DFT results

V6RhPd (Pm-3); OFR2; heat of formation -0.25 eV per atom
Ti2MoSn (P42/mmc); GGA-PBEsol (remark: doubtful: the cell is unstable against strain in DFT); elastic constant C11 -46.22 GPa; elastic constant C12 403.4 GPa; elastic constant C13 107.2 GPa; elastic constant C33 283.9 GPa; elastic constant C44 10.88 GPa
CdPd2Ag (Fm-3m); r²SCAN; V/N 16.5 Å³ per atom
CdCu6In (P-6m2); GGA-PBEsol; heat of formation 0.02 eV per atom
PbVS3 (Cmc21), spins ferromagnetic; GGA-PBEsol; heat of formation -0.63 eV per atom
Si5Ge3Sn2 (Cm), under uniaxial strain of +0.75% in the [001] direction; r²SCAN; calculated minimum direct band gap 0.553 eV
SrCdSCl2 (P2/m); rVV10; K0 28 GPa
HgS (R3m), using the CdS cell parameters; PBE0; calculated band gap Eg 1.02 eV; vs expt.: unstrained HgS (cinnabar (alpha), P3121): band gap = 2.1 eV (direct)
SrPbHf2O6 (Imm2); r2SCAN+rVV10 (remark: doubtful: it includes the strain energy of another functional's geometry); heat of formation -3.36 eV per atom
Ti2CuAl2 (I4mm); GGA-PBEsol; calculated band gap Eg 0.00 eV
RbKSrCr2O8 (R3m), biaxial ε∥ = +4.5%, (0001) plane; DD-PBE0; calculated band gap Eg 6.23 eV
Sc3BiN (Pm-3m); HSE (remark: without LO-TO splitting); highest-frequency Γ mode without LO–TO splitting 453 cm⁻¹
Ni2In3 (P-3m1); SG4; V/N 17.4 Å³ per atom; vs expt.: volume = 17.65 Å³/atom (diffraction)
CaGaAl (P63/mmc); GGA-PBEsol; volumetric mass density 3.509 g/cm³; a 4.490 angstrom; lattice parameter c 14.83 angstrom; mean bond length between the Al site and its 3 nearest neighbours 2.596 angstrom
TaRu2 (P6422); GGA-PBEsol; V/N 15.0 Å³ per atom
K3Rb2AuO2Te (P-4m2); r²SCAN; V/N 31.5 Å³ per atom
CaCu5-type YCo5, +1.5% [11-20]/[1-100] shear strain; GGA-PBEsol; net spin moment 1.14 μB/atom; vs expt.: unstrained YCo5 (P6/mmm): saturation moment per atom = 1.333 μB (4 K, saturation magnetisation)
Au2Mg3 (R-3m); r²SCAN; density of electronic states g(E) within roughly 0.2 eV on either side of the Fermi level 0.350 states/eV per atom
Al5As4Sb (Imm2), biaxial ε∥ = +3.6%, (001) plane; HSE; V/N 24.9 Å³ per atom
InGa2NSb2 (Cm); PET-OMat-S (machine-learned potential); heat of formation 0.05 eV per atom
Fe2PtPd (Pmmm); RPA@PBEsol (remark: doubtful: it includes the strain energy of another functional's geometry); heat of formation -0.26 eV per atom
NiTiSb2O8 (Cmmm); SevenNet-0 (machine-learned potential) (remark: without LO-TO splitting); highest-frequency Γ mode without LO–TO splitting 722 cm⁻¹
AlBPSb (Pm); N12; reflectance (589 nm) 38.43 %; optical constant n at 589 nm 4.200; imaginary refractive index (589 nm) 0.495; optical constant n at 193 nm 1.284; imaginary refractive index (193 nm) 2.765
TaNi6Ga (P4/mmm); GGA-PBEsol; heat of formation -0.40 eV per atom
Ca2TaTiO6 (R3), on the lattice of Ca2TaPbO6; MS-PBEl (remark: doubtful: the average over energy may be far from the value at the Fermi level itself, and can even change the other way); density of electronic states g(E) within roughly 0.2 eV on either side of the Fermi level 0.313 states/eV per atom
AgF2 (Immm), biaxial ε∥ = +1.5%, (010) plane; r2SCAN+D3(BJ) (remark: doubtful); strain energy 2.372 meV per atom
YCoIn5 (P4/mmm); r²SCAN; heat of formation -0.32 eV per atom
CrCu7 (Fm-3m); vdW-DF2; net spin moment 0.51 μB/atom
Ge2H4O2SSe (Pc); optB88-vdW; calculated minimum direct band gap 2.656 eV
C2HCl5 (Pnma), at 0.5 GPa; DFT-LDA; electron effective mass m* 2.18 mₑ
NaGaSSe (P3m1); rev-vdW-DF2; V/N 24.3 Å³ per atom
PtAuIn3 (P2/m); WC; calculated band gap Eg 0.00 eV